r²SCAN run on WMo2N3 (space group Cmc21), at 5 GPa finished: DOS near EF (about ±0.4 eV) = 0.440 states/eV per atom
GGA-PBEsol run on orthorhombic Sn₂CN₄ (space group Aea2) finished: theoretical lowest direct bandgap = 1.840 eV
r²SCAN run on α-Ga2O3 (space group R-3c) (remark: doubtful: it includes the strain energy of another functional's geometry) finished: heat of formation = -2.07 eV/atom [experimental value: Ga2O3 (C2/m): formation enthalpy = -1083.5 kJ/mol (298 K)]
SCAN run on trigonal Co₂Ni₂SnGe (space group P3m1), 5 GPa finished: theoretical band gap = 0.00 eV
PBE+D3(BJ) run on zinc-blende AlAs (space group F-43m), +0.75% biaxial strain in the (001) plane finished: E(ε) − E(0) = 0.849 meV per atom, mean in-plane normal stress in the tension-positive convention = 0.796 GPa
SevenNet-0 (machine-learned potential) run on CuGaTi2O6 (space group R3) finished: bulk elastic modulus = 163 GPa
MACE-MPA-0 (machine-learned potential) run on orthorhombic PZT 50/50 (space group Amm2) finished: atomic volume = 14.9 Å3/atom
GGA-PBEsol run on trigonal In₂Ga₃AlN₆ (space group P3m1) finished: ρ = 6.063 g/cm3, average distance from each atom to its closest neighbor = 1.959 Å, unit-cell parameter a = 3.275 Å, length of lattice vector c = 16.21 Å, mean distance between the nitrogen site and the 4 closest atoms = 2.015 Å
GGA-PBEsol run on trigonal HfMoN₂ (space group P3̄m1) (remark: doubtful: it includes the strain energy of another functional's geometry) finished: heat of formation = -1.24 eV/atom
PBE+U run on triclinic Ag₄Cu₃FeF₁₂ (space group P1̄) finished: net magnetization = 0.15 μ_B/atom
LDA run on L10 NiFe, +1.5% strain applied along the [100] axis finished: atomic volume = 10.4 Å3/atom [experimental value: unstrained NiFe (P4/mmm): volume = 11.49 Å³/atom (diffraction)]
GGA-PBE run on orthorhombic TiGe₃O₈ (space group Immm) finished: ρ = 5.439 g/cm3, average distance from each atom to its closest neighbor = 1.911 Å, unit-cell parameter a = 5.868 Å, b = 6.384 Å, length of lattice vector c = 6.418 Å, mean distance between the germanium site and the 6 closest atoms = 1.925 Å
GGA-PBE run on tetragonal ZrMoMnOs (space group I4̄m2) finished: unit-cell parameter a = 4.474 Å, length of lattice vector c = 6.282 Å, ρ = 11.42 g/cm3, average distance from each atom to its closest neighbor = 2.733 Å
SevenNet-0 (machine-learned potential) run on orthorhombic Ge₈S₂Se₃Te₃ (space group Pmm2) finished: atomic volume = 25.2 Å3/atom
HSE03 run on BaBi₂Te₄, nanosheet, in the PbBi₂Te₄ lattice finished: IP = 5.90 eV
PBEsol+D3(BJ)+SOC run on rock-salt indium(III) arsenide (space group Fm3̄m), +1.6% strain applied along the [110] axis finished: DOS near EF (about ±0.2 eV) = 0.558 states/eV per atom, ⟨vF⟩ = 8.265 10⁵ m/s
GGA-PBEsol run on Ge₂PBr, nanosheet (remark: without LO-TO splitting) finished: highest-frequency Γ mode without LO–TO splitting = 373 1/cm
PET-OMat-S (machine-learned potential) run on ZrTi3Nb2N6 (space group P4/mmm) finished: G_VRH = 128.1 GPa, Hill-averaged Young's modulus = 330.5 GPa, elastic constant C11 = 436.4 GPa, elastic constant C12 = 229.5 GPa, elastic constant C13 = 130.4 GPa, elastic constant C33 = 510.1 GPa
GGA-PBE run on tetragonal PtFe (space group P4/mmm), in the NiFe lattice finished: DOS near EF (about ±0.2 eV) = 0.676 states/eV per atom, ⟨vF⟩ = 4.864 10⁵ m/s, spin polarization ratio near the Fermi energy = 5.85 %, largest atomic spin magnetic moment = 2.675 μB [experimental value: unstrained PtFe (CuAuI type, P4/mmm): ordered moment = 2.8 μB (for Fe, 300 K, ordered, moment parallel to c, neutron diffraction)]
GGA-PBE run on monoclinic Pt₂PdNiSi₄ (space group Pm) finished: DOS near EF (about ±0.2 eV) = 0.303 states/eV per atom
GGA-PBE run on monoclinic CdMnS₂ (space group Cm), +2.4% strain applied along the [100] axis finished: atomic volume = 23.8 Å3/atom
rVV10 run on trigonal WReS₂Se₂ (space group P3m1) (remark: doubtful: it includes the strain energy of another functional's geometry) finished: heat of formation = -0.39 eV/atom
BLYP run on monoclinic barium tellurite (space group P2₁/m) finished: theoretical band gap = 2.73 eV [experimental value: band gap = 3.7 eV (powder, diffuse reflectance)]
AM05 run on cubic rubidium hexafluoronickelate(IV) (space group Fm3̄m) finished: atomic volume = 17.6 Å3/atom [experimental value: volume = 16.83 Å³/atom (diffraction)]